Calculated properties

PBE+U predicts that LiMn$_{2}$HgF$_{7}$ in Imma, orthorhombic has a largest local magnetic moment (spin contribution) of 4.660 μ_B.
PBE0 gives LaYCr$_{2}$O$_{6}$ in R3, rhombohedral a net magnetization of 0.00 Bohr magnetons per atom.
PBEsol predicts that CaLaMn$_{2}$O$_{6}$ in Fm$\bar{3}$m, cubic has a DOS within ~0.2 eV of E$_{F}$ of 0.186 states/eV per atom and a largest local magnetic moment (spin contribution) of 3.045 μ_B. Experiment gives La0.5Ca0.5MnO3 (alloy, Pnma) an ordered moment of 2.02 μB (100 K, devitrified CE-type antiferromagnetic phase, same for Mn3+ and Mn4+, cooled in 7 T, warmed in 3 T, neutron diffraction).
vdW-DF-C09 predicts that a two-dimensional crystal of InSe (+1.2% biaxial strain in its plane) has a VBM depth below vacuum of 5.99 eV.
MACE-MPA-0 (machine-learned potential) predicts that Mg$_{6}$ZnO$_{7}$ in R$\bar{3}$m, rhombohedral has a volume of 9.7 A^3/atom.
PET-OMat-S (machine-learned potential) gives FeNiB2 in Pmc21 a volume of 7.9 A^3/atom.
rev-vdW-DF2 predicts that AlBN$_{2}$ in P$\bar{6}$m2, hexagonal has a volume of 12.4 A^3/atom.
r2SCAN+rVV10 gives TaZrGe2O8 in Pmm2 (remark: doubtful) a DOS within ~0.4 eV of E$_{F}$ of 0.167 states/eV per atom.
GW (G0W0@LDA) predicts that ordered WSe$_{0.5}$Te$_{1.5}$ in P3m1, trigonal (-0.8% biaxial strain in the (0001) plane) has a calculated min. direct gap of 1.385 eV.
PBE+D3(BJ) predicts that InGaNSb in P3m1, trigonal has a volume of 22.0 A^3/atom.
r2SCAN+D3(BJ) gives InCuH$_{2}$O$_{2}$ in C2, monoclinic a DOS within ~0.2 eV of E$_{F}$ of 0.025 states/eV per atom.
PET-OMAD-S+D3(BJ) (machine-learned potential) gives S in P3$_{2}$21, trigonal an energy difference ΔE with respect to the R$\bar{3}$ phase of 12.25 meV/atom.
PBE gives YSc2Al3N6 in C2/m an average electron effective mass of 0.25 m0.
PBE+D3(BJ) gives Li$_{2}$PNbS$_{6}$ in R3, rhombohedral (-1% uniaxial strain along [1-100]) (remark: doubtful) a m$_{h}$* (harmonic average over directions) of 1.004 m0.
PBE+D3 gives beta-quartz SiO$_{2}$ (+0.5% uniaxial strain along [0001]) an average electron effective mass of 0.53 m0. Experiment gives SiO2 (amorphous) an electron mass of 0.5 m_e (film, tunnelling effective mass, thermally grown thin oxide, Fowler-Nordheim tunnelling).
PBE0@PBE gives Ga$_{2}$GeSiO$_{7}$ in Cm, monoclinic a calculated min. direct gap of 5.697 eV.
RPBE gives ScBiFe$_{2}$O$_{6}$ in R3, rhombohedral a net magnetization of 0.00 Bohr magnetons per atom.
PBE gives ordered Ga$_{1.5}$Al$_{0.5}$O$_{3}$ in Cm, monoclinic a minimum first-shell distance around Al of 1.791 Å and a first-shell Al bond distance (max.) of 1.824 Å.
SevenNet-0 (machine-learned potential) gives Si2CGe in P3m1 (remark: doubtful: it relaxed to a cell whose proportions differ from the given one's by over 8%) a formation energy of 0.23 eV atom⁻¹.
PBEsol predicts that HgCdSeTe in P3m1 has a volume of 31.3 A^3/atom.
AM05 predicts that orthorhombic FeSe$_{2}$ (remark: doubtful) has an average electron effective mass of 1.24 m0.
PBE predicts that InGaZnO$_{4}$ in R3m, rhombohedral (+2% biaxial strain in the (0001) plane) has a calculated band gap E$_{g}$ of 1.19 eV. Experiment gives unstrained InGaZnO4 (R-3m) a band gap of 3.27 eV (powder, optical gap).
PBEsol gives LiBiPb2O6 in R3 a volume of 14.0 A^3/atom.
EAM (force field) gives face-centered cubic Ta a volume of 18.3 A^3/atom. As measured, Ta (P-421m) has a volume of 18.34 Å³/atom (diffraction).